{"formula": "HfTi3O8", "sg": "P2", "case": "+1% biaxial strain in the (001) plane", "xc": "DFT-r2SCAN", "mean atomic volume [Å^3/atom]": 10.8}
{"formula": "α-magnesium metal", "case": "(0001) in-plane biaxial strain of -2%", "xc": "DFT-PBEsol", "lowest zone-center optical phonon frequency (negative if imaginary) [cm⁻¹]": 127.6}
{"formula": "strontium niobium oxide SrNbO3", "sg": "P4/mbm", "xc": "DFT-PBEsol", "average DOS within approximately ±0.2 eV of the Fermi level [states/eV per atom]": 0.242}
{"formula": "calcium chromium oxide CaCr4O7", "sg": "C2/c", "xc": "DFT-r2SCAN", "net spin moment [μB/atom]": 1.00}
{"formula": "ordered Cu2Sb0.5As0.5", "sg": "P4mm", "xc": "DFT-PBEsol", "a-axis lattice constant [Å]": 3.867, "unit cell dimension c [Å]": 5.946, "ρ [g/cm³]": 8.420, "mean nearest-neighbor separation [Å]": 2.506, "shortest bond length from As to its first coordination sphere [Å]": 2.523, "longest As–neighbour distance in the first coordination sphere [Å]": 2.736}
{"formula": "Cr2AlB2 MAB phase", "case": "(100) in-plane biaxial strain of +1%, no out-of-plane cell relaxation", "xc": "DFT-PBEsol", "mean nearest-neighbor separation [Å]": 2.020, "shortest bond length from Cr to its first coordination sphere [Å]": 2.156, "longest Cr–neighbour distance in the first coordination sphere [Å]": 2.180}
{"formula": "cobalt nickel silicide Co2Ni3Si10", "sg": "Immm", "xc": "DFT-r2SCAN", "a-axis lattice constant [Å]": 3.770, "cell parameter along the b axis [Å]": 5.339, "unit cell dimension c [Å]": 18.87, "ρ [g/cm³]": 5.027, "mean nearest-neighbor separation [Å]": 2.297, "shortest bond length from Co to its first coordination sphere [Å]": 2.283}
{"formula": "Au4InAg intermetallic", "sg": "R3", "case": "(0001) in-plane biaxial strain of -1%", "xc": "SevenNet-l3i5 (machine-learned potential)", "strain energy per atom [meV/atom]": 0.414, "average in-plane stress (tensile positive) [GPa]": -0.296}
{"formula": "magnesium chromite", "sg": "I41/amd", "experiment": "ordered moment = 2.08 μB (for Cr, neutron diffraction)", "xc": "DFT-r2SCAN", "harmonic average of the effective mass of holes over crystal directions [m_e]": 2.218, "maximum atom-resolved spin moment [μB]": 2.834}
{"formula": "copper dioxide", "sg": "Fd-3m", "case": "(001) in-plane biaxial strain of +1%", "experiment": "unstrained CuO2 (Fmmm): volume = 18.93 Å³/atom (diffraction)", "xc": "SevenNet-l3i5 (machine-learned potential)", "mean atomic volume [Å^3/atom]": 11.7}
{"formula": "ordered Mo0.875W0.125", "sg": "Im-3m", "case": "uniaxial [001] strain of -1%", "xc": "EAM (force field)", "strain energy per atom [meV/atom]": 1.852, "uniaxial tensile stress (negative in compression) [GPa]": -3.773}
{"formula": "wurtzite gallium(III) phosphide", "sg": "P63mc", "experiment": "GaP (P63mc): band gap = 2.19 eV (nanostructure, film, 10 K, photoluminescence excitation)", "xc": "HSE03", "calculated minimum direct energy gap [eV]": 1.913}